Simulation summary

ordered Ba0.5Sr0.5TiO3 (#123), +2.4% axial strain in the [100] direction
functional: DFT (r2SCAN)
hole conductivity effective mass (directional harmonic mean): 1.203 m_e
strain-induced change in total energy: 6.454 meV/atom
applied uniaxial stress (σ > 0 for tension): 6.913 GPa

Gd2SeS (R-3m)
functional: SevenNet-l3i5 (machine-learned potential)
remark: without LO-TO splitting
highest optical phonon frequency at Γ: 261 cm-1

Ga2GeSiO7 (Cm), on the lattice of In2GeSiO7
functional: DFT (PBEsol)
mean nearest-neighbour distance: 1.776 angstrom
mean Ga-site bond distance (CN = 6): 2.140 angstrom

L10 TiAl
functional: DFT (PBEsol)
atomic volume: 15.8 Å³ per atom

Fe2PtPd3Ni2 (Amm2), +3.6% uniaxial strain along [010], other dimensions held
functional: DFT (PBEsol)
N(E) within ~0.2 eV of EF: 0.843 states/eV per atom
spin polarization near the Fermi level: -61.25 %
maximum local spin moment: 3.163 μ_B
strain-induced change in total energy: 14.06 meV/atom
applied uniaxial stress (σ > 0 for tension): 9.503 GPa

Fe3Co2Ni (#123)
functional: DFT-LDA
a-axis lattice constant: 2.810 angstrom
c-axis lattice parameter: 8.033 angstrom
density ρ: 9.010 g/cm^3
mean nearest-neighbour distance: 2.391 angstrom
shortest Fe nearest-neighbour distance: 2.385 angstrom
longest Fe–X distance (X = first-shell neighbor): 2.810 angstrom

CaLu2ZrCu4 (#166)
functional: PW91
remark: doubtful: it includes the strain energy of another functional's geometry
enthalpy of formation: -0.16 eV/atom

ordered Sc0.5Al0.5N (#166), +3% axial strain in the [11-20] direction
functional: rSCAN
remark: doubtful
me*: 0.39 m_e

Ti2FePt3 (#166)
functional: DFT (PBEsol)
remark: doubtful
enthalpy of formation: -0.51 eV/atom

NbW3Se6Te2 (#6), -0.8% axial strain in the [010] direction
functional: WC
remark: doubtful
N(E) within ~0.4 eV of EF: 0.285 states/eV per atom

Fe2PtNi (#47)
functional: EAM (force field)
atomic volume: 11.8 Å³ per atom

CdHgTe2 (P3m1), +1% uniaxial strain along [11-20]
functional: PET-OMAD-S (machine-learned potential)
atomic volume: 34.5 Å³ per atom

C15 HfV2 (#227), +1% (001) biaxial strain
functional: SevenNet-0 (machine-learned potential)
atomic volume: 16.4 Å³ per atom
observed: unstrained HfV2 (Fd-3m): volume = 16.80 Å³/atom (diffraction)

SrLaGaO4 (I4mm), +1.5% biaxial strain in the (110) plane, other dimensions held
functional: PBE+D3
me*: 0.73 m_e

NiPt (#3), +0.8% axial strain in the [001] direction
functional: MACE-MPA-0 (machine-learned potential)
strain-induced change in total energy: 0.590 meV/atom
applied uniaxial stress (σ > 0 for tension): 1.740 GPa

ordered In0.5Al0.5N (#156), -1% (0001) biaxial strain
functional: DFT (PBE)
atomic volume: 13.1 Å³ per atom

ordered Ga0.25Al0.75N (#9)
functional: SevenNet-0 (machine-learned potential)
enthalpy of formation: -1.22 eV/atom

ordered Hg0.25Zn0.75S (#6), +3% (010) biaxial strain
functional: DFT (r2SCAN)
longest Zn–X distance (X = first-shell neighbor): 2.418 angstrom
lattice strain Δd/d0 of the (010) planes: -2.415 %

RuNiSi2 (#4), -1% axial strain in the [010] direction
functional: DFT (r2SCAN)
atomic volume: 12.0 Å³ per atom

ordered Sn0.5Si0.5O2 (#69)
functional: rigid-ion Morse (force field)
atomic volume: 23.3 Å³ per atom

HfS2, two-dimensional (2D) nanosheet, uniaxial strain εxx = +1%, x ∥ shortest lattice vector
functional: DFT (PBEsol)
valence band maximum below the vacuum level: 6.29 eV

ordered HfSi0.75Ge0.25 (#10)
functional: rev-vdW-DF2
remark: doubtful
atomic volume: 18.0 Å³ per atom

WVN2 (P3m1)
functional: MACE-MPA-0 (machine-learned potential)
atomic volume: 10.9 Å³ per atom

ordered WReS2Te0.5Se1.5 (#6), external pressure of 0.5 GPa
functional: DFT (PBE)
N(E) within ~0.4 eV of EF: 0.388 states/eV per atom